α-WC, +1.2% strain applied along the [0001] axis | r²SCAN | density of states within about 0.2 eV of the Fermi level 0.123 states/eV per atom | energy relative to the unstrained cell 4.281 meV/atom | uniaxial stress, positive in tension 10.91 GPa
hcp Zn | PBEsol (remark: doubtful) | density of states within about 0.2 eV of the Fermi level 0.175 states/eV per atom | mean Fermi velocity 14.66 10⁵ m/s
bcc W, under biaxial strain of -2% in the (001) plane | PBEsol | density of states within about 0.2 eV of the Fermi level 0.462 states/eV per atom | mean Fermi velocity 8.480 10⁵ m/s | Drude plasma energy (mean over directions) 8.142 eV | Drude plasma energy (in the basal plane) 8.210 eV | Drude plasma energy (along c) 8.002 eV | resistivity times mean free path, ρλ (mean over directions) 7.314 10⁻¹⁶ Ω m²; vs experiment: W (Im-3m): product of resistivity and mean free path 10.1 10⁻¹⁶ Ω m² (film, by Fuchs' model, Fuchs-Sondheimer fit of resistivity against thickness); unstrained W (Im-3m): plasma energy 7 eV (infrared surface-wave interferometry), plasma energy 6.2 eV (295 K, Drude fit)
AlB2-type ScB2 [P6/mmm], pressurized to 1.5 GPa | PBE | density of states within about 0.2 eV of the Fermi level 0.307 states/eV per atom | mean Fermi velocity 5.990 10⁵ m/s
alpha-NbPd3 | PBEsol | density of states within about 0.2 eV of the Fermi level 0.464 states/eV per atom | mean Fermi velocity 4.591 10⁵ m/s | shear modulus (Hill average) 96.18 GPa | Young's modulus (Hill average) 253.1 GPa | elastic constant C11 310.0 GPa | elastic constant C12 200.3 GPa
TaNbSi [P3m1] | PBE | density of states within about 0.2 eV of the Fermi level 0.479 states/eV per atom | mean Fermi velocity 5.384 10⁵ m/s
TaNbN [P4/nmm] | r²SCAN | density of states within about 0.2 eV of the Fermi level 0.531 states/eV per atom | shear modulus (Hill average) 114.4 GPa | Young's modulus (Hill average) 300.7 GPa | elastic constant C11 459.6 GPa | elastic constant C12 170.7 GPa | elastic constant C13 191.5 GPa
Mo2NP [P-6m2] | LDA | density of states within about 0.2 eV of the Fermi level 0.613 states/eV per atom | mean Fermi velocity 4.073 10⁵ m/s
ZrNi2Al [Fm-3m] | SCAN | density of states within about 0.2 eV of the Fermi level 0.745 states/eV per atom | mean Fermi velocity 3.664 10⁵ m/s
Ni2C [I4/mcm] | PBE (remark: doubtful) | density of states within about 0.2 eV of the Fermi level 0.434 states/eV per atom
L12 LiAl3 | LDA | density of states within about 0.2 eV of the Fermi level 0.319 states/eV per atom | mean Fermi velocity 11.54 10⁵ m/s | Drude plasma energy (mean over directions) 8.736 eV | resistivity times mean free path, ρλ (mean over directions) 7.975 10⁻¹⁶ Ω m²
HfAu2In [Fm-3m] | LDA | density of states within about 0.2 eV of the Fermi level 0.308 states/eV per atom